{"compound": "hexagonal AgPdLa2Ge2", "space_group": "P-6m2", "method": "DFT-r2SCAN", "volume [Å³ per atom]": 23.8}
{"compound": "orthorhombic TaSi2C3", "space_group": "Cmc2_1", "method": "DFT-PBEsol", "volume [Å³ per atom]": 11.2}
{"compound": "hexagonal GaPd2Sc", "space_group": "P6_3/mmc", "lab value": "GaPd2Sc (Fm-3m): volume 15.97 Å³/atom (diffraction)", "method": "PET-OMat-S (machine-learned potential)", "volume [Å³ per atom]": 17.4}
{"compound": "monoclinic Cd3Ag2Au4", "space_group": "C2/m", "method": "BEEF-vdW", "volume [Å³ per atom]": 20.1}